DD-r2SCANH with spin-orbit coupling run on Na2Po [Fm-3m] finished: bandgap difference (lowest direct − fundamental, DD-r2SCANH) = 0.00 eV
r2SCAN meta-GGA run on YPtP [P-6m2] finished: modulus of rigidity = 54 GPa, Young's modulus = 142 GPa
r2SCAN meta-GGA run on chalcopyrite AgTlSe2 finished: average volume per atom = 29 Å³ per atom; vs observed: AgTlSe2 (P-31m): volume = 28.01 Å³/atom (diffraction)
r2SCAN meta-GGA run on LuOCl [R-3m] finished: electronic contribution to the dielectric constant from r2SCAN = 3.52
DFT (PBEsol) run on OsV [Pm-3m] finished: formation energy = -0.2 eV/atom
r2SCAN meta-GGA run on W2ReOsB2 [Fmm2] finished: average volume per atom = 12 Å³ per atom
r2SCAN+rVV10 run on PdNiAs [P-62m] finished: formation energy = -0.3 eV/atom
HSE06 hybrid DFT run on Bi2Ba3TeO9 [P-3m1] finished: theoretical band gap = 3.0 eV
r2SCAN meta-GGA run on MnCN2 [R-3m] finished: formation energy = -0.3 eV/atom
HSE06 hybrid DFT run on SmLiO2 [P21/c] (remark: 4f levels left out) finished: theoretical E_g^dir = 5.53 eV
r2SCAN+U run on FeO [P21/m] finished: total magnetic moment per atom = 0.0 Bohr magnetons per atom
r2SCAN meta-GGA run on MgBeF4 [I-4] finished: electronic contribution to the dielectric constant from r2SCAN = 1.54
r2SCAN meta-GGA run on Ir3CoFe3Mn [R-3m] finished: largest site-resolved magnetic moment = 3.70 μ_B, magnetization = 1.98 T, magnitude of the spin polarization at the Fermi level = 27 %, energy gain of the FM state over the most stable alternative spin configuration = 62 meV per magnetic atom
HISS run on zinc-blende BAs finished: theoretical HISS band gap = 2.16 eV, theoretical excess of the smallest direct bandgap over the fundamental bandgap at the HISS level = 2.38 eV; vs observed: band gap = 1.82 eV (zincblende)
r2SCAN+rVV10 fit to orders, Monte Carlo run on CoFeO5P [C2/c], transition: Néel finished: T_N (fit to magnetic configurations) = 385 K
r2SCAN meta-GGA run on Sr2CO4 [Pnma] finished: average volume per atom = 12 Å³ per atom
r2SCAN meta-GGA run on Li3Mg2CuTl [R3m] finished: formation energy = -0.1 eV/atom
r2SCAN meta-GGA run on U9N8 [C2/m] finished: crystallographic density D_x = 14.35 g/cm³, E_hull (compound itself excluded from the hull) = 48 meV atom⁻¹, energy of cohesion = 6.53 eV/atom, electronic DOS g(E_F) = 0.76 per eV per atom
r2SCAN meta-GGA run on Sr2BN5 [P4/mmm] finished: formation energy = -0.7 eV/atom
r2SCAN meta-GGA run on AgCs2SbF11 [P1] (remark: the magnetic order is undecided) finished: largest site-resolved magnetic moment = 0.42 μ_B, magnetization = 0.04 T, energy gain of the FM state over the most stable alternative spin configuration = 0.0 meV per magnetic atom
r2SCAN+rVV10 run on Y2TlCsTe4 [R-3m] finished: total magnetic moment per atom = 0.0 Bohr magnetons per atom
HSE06 hybrid DFT run on InOF [P42/m] finished: theoretical band gap = 3.1 eV
DFT (PBE) run on Zn3Nb2Zr3 [P63/mcm] finished: formation energy = -0.2 eV/atom
DFT-LDA run on C15 ScIr2 [Fd-3m], compare: structure finished: V_0 (LDA) = 16.04 Å³ per atom, LDA-calculated formation enthalpy ΔH_f at 0 K = -0.742 eV/atom; vs observed: volume = 16.53 Å³/atom (diffraction), formation enthalpy = -199 kJ/mol (by direct synthesis calorimetry)
r2SCAN meta-GGA run on PtYGe [Cmc21] finished: crystallographic density D_x = 10.01 g/cm³, E_hull (compound itself excluded from the hull) = 43 meV atom⁻¹, energy of cohesion = 5.75 eV/atom, electronic DOS g(E_F) = 0.65 per eV per atom
HSE06 hybrid DFT run on matlockite-type PbBrF finished: theoretical E_g^dir = 3.52 eV
a test of r2SCAN+U+rVV10's magnetic order (no splitting calculated) run on MoBr2Cl [C2/c] finished: HSE06 mean altermagnetic band splitting = 0.000 eV
DFT (PBE) run on Zr4CuSe4 [P-43m] finished: average volume per atom = 20 Å³ per atom
DFT (PBEsol) run on Y3Pd4Si4 [Immm], compare: mixture finished: volume calculated with the PBEsol functional = 17.35 Å³ per atom, PBEsol formation enthalpy ΔH_f at 0 K = -1.027 eV/atom
HSE06 hybrid DFT run on BaLaSbO4 [I4mm] finished: theoretical band gap = 2.4 eV
r2SCAN+U+rVV10 run on TiMgTeCl3 [P3m1] finished: average volume per atom = 24 Å³ per atom
r2SCAN+U run on MoFeO4 [P2/c] finished: crystallographic density D_x = 5.36 g/cm³, E_hull (compound itself excluded from the hull) = 6 meV atom⁻¹; vs observed: MoFeO4 (β (MnMoO4 type, monoclinic), C2/m): density = 4.368 g/cm³ (X-ray density)